First-principles data

- TlYSe2 (space group P63/mmc): r2SCAN+rVV10 formation enthalpy -1.6 eV per atom
- Ga2Al4O9 (space group C2/c): DFT (r2SCAN) formation enthalpy -2.9 eV per atom
- rhombohedral Nb2Pt3Sn3 (space group R3m): DFT (r2SCAN) formation enthalpy -0.4 eV per atom
- orthorhombic Cs4BaI6 (space group Immm): r2SCAN+rVV10 formation enthalpy -1.8 eV per atom
- tetragonal ZrVP (space group I4/mmm): DFT (r2SCAN) formation enthalpy -1.2 eV per atom
- tetragonal Mg2NF (space group I41/amd): r2SCAN+D3 formation enthalpy -2.1 eV per atom
- CaHg2B6O12 (space group P-1): hybrid DFT (HSE06) formation enthalpy -2.2 eV per atom
- cubic RhIrGa2 (space group Fm-3m): DFT (PBEsol) formation enthalpy -0.6 eV per atom
- triclinic K5V3F20 (space group P-1): r2SCAN+rVV10 formation enthalpy -3.1 eV per atom
- pyrargyrite (Ag3SbS3) (space group R3c): DFT (r2SCAN) formation enthalpy -0.2 eV per atom [experimental value: formation enthalpy = -141 kJ/mol (powder, 298 K, EMF with solid electrolyte)]
- triclinic Hg2Mo2O7 (space group P-1): DFT (r2SCAN) formation enthalpy -1.6 eV per atom
- tetragonal Zn2BeSi2O7 (space group P-421m): DFT (r2SCAN) formation enthalpy -2.4 eV per atom
- monoclinic GaBr2O4(ClO2) (space group P21/m): DFT (r2SCAN) formation enthalpy -0.2 eV per atom
- tetragonal Ti2ReC (space group I4mm): DFT (r2SCAN) formation enthalpy -0.6 eV per atom
- TlNbO3 (space group R-3): r2SCAN+U+rVV10 formation enthalpy -2.4 eV per atom
- tetragonal CeOsAsN (space group P4/nmm): DFT (r2SCAN) formation enthalpy -1.0 eV per atom
- orthorhombic LiAgO2 (space group Pnma): r2SCAN+rVV10 formation enthalpy -0.8 eV per atom
- rhombohedral Pb4Ta2TeSe3 (space group R3m): r2SCAN+rVV10 formation enthalpy -0.5 eV per atom
- tetragonal La2Yb2Sb3 (space group I4/mmm): DFT (r2SCAN) formation enthalpy -1.3 eV per atom
- tetragonal ScZrRh5P2 (space group P4/mmm): DFT (PBEsol) formation enthalpy -1.0 eV per atom
- cubic BaSb3 (space group Pm-3m): r2SCAN+rVV10 formation enthalpy -0.5 eV per atom
- Y3NiGa5 (space group P-62m): DFT (r2SCAN) formation enthalpy -0.7 eV per atom
- Yb2RhH6 (space group Fm-3m): DFT (r2SCAN) formation enthalpy -0.6 eV per atom
- orthorhombic LiAlP2S6 (space group Fdd2): DFT (r2SCAN) formation enthalpy -0.8 eV per atom
- PbF3 (space group R-3): DFT (PBEsol) formation enthalpy -2.1 eV per atom
- tetragonal AlS4 (space group I41/amd): DFT (r2SCAN) formation enthalpy -0.4 eV per atom
- trigonal Ta3Si2N6 (space group P-3m1): r2SCAN+rVV10 formation enthalpy -1.2 eV per atom
- ZnPbP14 (space group Pnma): DFT (r2SCAN) formation enthalpy -0.1 eV per atom
- rhombohedral AuScGeTe3 (space group R3m): r2SCAN+rVV10 formation enthalpy -0.5 eV per atom
- cubic Tl2SiCl6 (space group Fm-3m): r2SCAN+rVV10 formation enthalpy -1.3 eV per atom
- Nb8C7 (space group P4332): DFT (r2SCAN) formation enthalpy -0.7 eV per atom
- ThBeGe (space group P-6m2): DFT (r2SCAN) formation enthalpy -0.7 eV per atom